Simulation summary

According to HSE06@PBE, a sheet of SrBiS2F [P4/nmm] (1 layer) has a computed electronic band gap of 1.21 eV. Measurements on SrBiS2F (P4/nmm) find an optical gap of 1.07 eV (at an unstated temperature, by optical absorption, on a powder).
According to r2SCAN+D4, Ga3NAs2 [Imm2, no. 44] has a computed electronic band gap of 0.00 eV.
According to GGA-PBEsol, ordered Al0.625In0.375P0.5As0.25Sb0.25 [Cm, no. 8] has a computed electronic band gap of 0.54 eV.
According to HSE06 hybrid DFT, rock salt lead(II) telluride has a computed electronic band gap of 1.03 eV. Measurements on it find a band gap of 0.31 eV (cubic, 298 K).